HSE06 hybrid DFT predicts that Ga substituting for Pb in PbHgSSe in P3m1 (1 in 9) has a calculated largest energy gap near the Fermi level of 1.313 eV and a calculated E_LUMO − E_HOMO of 0.000 eV.
HSE12 gives a Zn-for-Bi substitution in R-phase bismuth iron oxide (1/6 substitution) a calculated largest energy gap near the Fermi level of 2.707 eV, a calculated E_LUMO − E_HOMO of 0.537 eV, a net spin magnetisation per cell of 1 Bohr magnetons and a largest atomic spin magnetic moment of 4.170 Bohr magnetons.
HSE06+D3(BJ) predicts that trigonal HgAsP in P3m1 has a calculated largest energy gap near the Fermi level of 0.792 eV and a calculated E_LUMO − E_HOMO of 0.792 eV.
HSE06 hybrid DFT predicts that an As-for-O substitution (site 2 of 4) in triclinic TiLi2Cs2O4 in P-1 (1/16 substitution) (remark: doubtful: it relaxed to a cell whose proportions differ from the given one's by over 8%) has a calculated largest energy gap near the Fermi level of 1.780 eV, a calculated E_LUMO − E_HOMO of 1.326 eV, a net spin magnetisation per cell of 1 Bohr magnetons and a largest atomic spin magnetic moment of 0.464 Bohr magnetons.
RS-DDH gives In3Al5P6As2 in Pm a calculated largest energy gap near the Fermi level of 2.038 eV and a calculated E_LUMO − E_HOMO of 2.038 eV.
HSE06 hybrid DFT gives a P-for-S substitution (site 3 of 3) in rhombohedral Zn5S3Te2 in R3m (1/12 substitution) a calculated largest energy gap near the Fermi level of 1.441 eV and a calculated E_LUMO − E_HOMO of 0.000 eV.
HSE06 hybrid DFT gives a Si-for-In substitution in orthorhombic GaInMgO4 in Imma (1/4 substitution) a calculated largest energy gap near the Fermi level of 3.359 eV and a calculated E_LUMO − E_HOMO of 0.000 eV.
Experimentally, CuSiO3 (dehydrated dioptase, R-3) has a band gap of 3.52 eV (powder, 300 K, UV-VIS reflectance). r2SCAN+D3(BJ)+SOC gives orthorhombic copper(II) metasilicate in Pmma (remark: not the ground state) a calculated largest energy gap near the Fermi level of 1.521 eV and a calculated E_LUMO − E_HOMO of 1.330 eV.
B1WC predicts that CaGeO3 perovskite in Pnma has a calculated largest energy gap near the Fermi level of 3.726 eV and a calculated E_LUMO − E_HOMO of 3.726 eV.
HSE06 hybrid DFT predicts that As substituting for Te (site 1 of 4) in MgBeCd2Te4 in P1 (1 in 16) has a calculated largest energy gap near the Fermi level of 2.091 eV and a calculated E_LUMO − E_HOMO of 0.000 eV.
r2SCAN+D3(BJ) predicts that orthorhombic ZnCd3SSe3 in Amm2 has a calculated largest energy gap near the Fermi level of 1.300 eV and a calculated E_LUMO − E_HOMO of 1.300 eV.
HSE06 hybrid DFT predicts that neutral interstitial H in monoclinic VBa2PO7 in Cm (33-atom supercell) has a calculated largest energy gap near the Fermi level of 3.181 eV, a calculated E_LUMO − E_HOMO of 3.181 eV, a net spin magnetisation per cell of 1 Bohr magnetons and a largest atomic spin magnetic moment of 0.750 Bohr magnetons.
DFT-LDA gives a neutral Rb interstitial in RbMg4Sb3 in R-3m (32-atom cell) a calculated largest energy gap near the Fermi level of 0.587 eV and a calculated E_LUMO − E_HOMO of 0.000 eV.
r2SCAN0 predicts that Hf substituting for V in ZrVO4F in C2/m (1 in 4) has a calculated largest energy gap near the Fermi level of 3.646 eV, a calculated E_LUMO − E_HOMO of 3.646 eV, a net spin magnetisation per cell of 1 Bohr magnetons and a largest atomic spin magnetic moment of 0.446 Bohr magnetons.
HSE06 hybrid DFT predicts that an Al-for-In substitution in tetragonal InCuCl4 in I-4 (dopant: Al, 20%) (remark: doubtful) has a calculated largest energy gap near the Fermi level of 3.068 eV.
Experiment gives undoped TaTl3S4 (I-43m) a band gap of 2.7 eV (optical absorption edge). GW (G0W0 from r2SCAN) predicts that a Nb-for-Ta substitution in cubic TaTl3S4 in I-43m (1/4 substitution) has a calculated largest energy gap near the Fermi level of 3.452 eV and a calculated E_LUMO − E_HOMO of 3.452 eV.
DD-r2SCANH predicts that Mg substituting for Fe in LiLa2FeO6 in R-3 (1 in 4) (remark: not the ground state) has a calculated largest energy gap near the Fermi level of 1.081 eV, a calculated E_LUMO − E_HOMO of 0.785 eV, a net spin magnetisation per cell of 6 Bohr magnetons and a largest atomic spin magnetic moment of 2.696 Bohr magnetons.
HSE06 hybrid DFT gives monoclinic AlNaSe2 in C2/c a calculated largest energy gap near the Fermi level of 3.613 eV and a calculated E_LUMO − E_HOMO of 3.613 eV.
HSE06 hybrid DFT predicts that neutral interstitial Li in rhombohedral FeRuMg2O6 in R3 (40-atom supercell) (remark: doubtful) has a calculated largest energy gap near the Fermi level of 1.168 eV, a calculated E_LUMO − E_HOMO of 1.168 eV, a net spin magnetisation per cell of 9 Bohr magnetons and a largest atomic spin magnetic moment of 4.133 Bohr magnetons.
HLE17 gives monoclinic Pb6S5 in C2/m a calculated largest energy gap near the Fermi level of 0.564 eV and a calculated E_LUMO − E_HOMO of 0.000 eV.
HSE06 hybrid DFT predicts that a neutral N vacancy (site 6 of 8) in In4GaAl3N8 in Cm (32-atom cell) (remark: doubtful: the moment doesn't fit the electron count, so bands are partly filled on this k-mesh) has a calculated largest energy gap near the Fermi level of 1.670 eV, a calculated E_LUMO − E_HOMO of 0.000 eV, a net spin magnetisation per cell of 0.500 Bohr magnetons and a largest atomic spin magnetic moment of 0.082 Bohr magnetons.
Measurements on SnSSe (alloy, P-3m1) find a band gap of 1.59 eV (nanostructure, diffuse reflectance). HSE06 hybrid DFT gives rhombohedral SnSSe in R3m a calculated largest energy gap near the Fermi level of 1.349 eV and a calculated E_LUMO − E_HOMO of 1.349 eV.
HSE06 hybrid DFT predicts that Os substituting for Fe in FeGa3 in P42/mnm (1 in 8) has a calculated largest energy gap near the Fermi level of 0.899 eV and a calculated E_LUMO − E_HOMO of 0.899 eV.
Experiment gives undoped LiO (P63/mmc) an optical gap of 3.0 eV (powder, 295 K, UV/Vis diffuse reflectance). HSE06 hybrid DFT gives a Zr-for-Li substitution (site 2 of 2) in Föppl-structure dilithium peroxide (1/16 substitution) a calculated largest energy gap near the Fermi level of 2.677 eV, a calculated E_LUMO − E_HOMO of 1.512 eV, a net spin magnetisation per cell of 3 Bohr magnetons and a largest atomic spin magnetic moment of 0.437 Bohr magnetons.